Calculated properties

Measurements on Zn2CaP2 (P-3m1) find an ionisation energy of 5 eV (powder, photoelectron yield spectroscopy).
Q: What does DFT (PBEsol) give for the (11-20) face of Zn2CaP2 (space group #164) (slab thickness = 6.0 Å)?
A: The E_vac − E_VBM is 4.29 eV.

Task: estimate the DFT (PBEsol) result for Nb2CN (space group P3m1).
Answer: unit-cell parameter a 3.266 Å and c-axis lattice parameter 5.777 Å

Q: What does DFT-LDA give for the (010) face of CuCoTi2 (space group #11) (slab thickness = 4.5 Å)?
A: The electronic DOS in a window of about ±0.2 eV centered on the Fermi energy is 1.265 states/eV per atom.

Task: estimate the DFT-LDA result for the (100) face of ordered GeS0.75Se1.25 (space group #5) (slab thickness = 15.3 Å) (remark: doubtful: it includes the strain energy of another functional's geometry).
Answer: E_surf 0.38 J/m^2

Q: What does DFT-LDA give for a neutral vacancy on the Ge sublattice (V_Ge) in MgGeNSb (space group #156) (36-atom cell, chemical potentials of the pure elements) (remark: doubtful: it includes the strain energy of another functional's geometry)?
A: The defect formation enthalpy ΔH_f is 1.80 eV.

Task: estimate the DFT (PBE) result for the (001) surface of HfPdSi (space group Pnma) (11.4 Å film).
Answer: E_surf 2.33 J/m^2

Task: estimate the DFT (PBEsol) result for NiTiSi2 (space group #25).
Answer: electronic DOS in a window of about ±0.4 eV centered on the Fermi energy 0.528 states/eV per atom

Task: estimate the r2SCAN meta-GGA result for a neutral vacancy on the La sublattice (V_La) in Ga3Pd2La (space group #191) (36-atom cell, chemical potentials of the pure elements) (remark: doubtful: it includes the strain energy of another functional's geometry).
Answer: defect formation enthalpy ΔH_f 4.28 eV

Task: estimate the r2SCAN meta-GGA result for NbTaV2O8 (space group Pm) (remark: doubtful: it includes the strain energy of another functional's geometry).
Answer: formation energy from the elements -2.88 eV/atom

Task: estimate the rev-vdW-DF2 result for AlInO3 (space group #161).
Answer: m_e* 0.29 mₑ

Task: estimate the DFT (PBE) result for a neutral vacancy on the Hf sublattice (V_Hf) in AuHf2 (space group #139) (27-atom supercell at -0.75% (001) epitaxial strain).
Answer: electronic DOS in a window of about ±0.4 eV centered on the Fermi energy 0.634 states/eV per atom

Task: estimate the r2SCAN meta-GGA result for TiZr2HfN4 (space group #123).
Answer: unit-cell parameter a 4.500 Å and c-axis lattice parameter 4.499 Å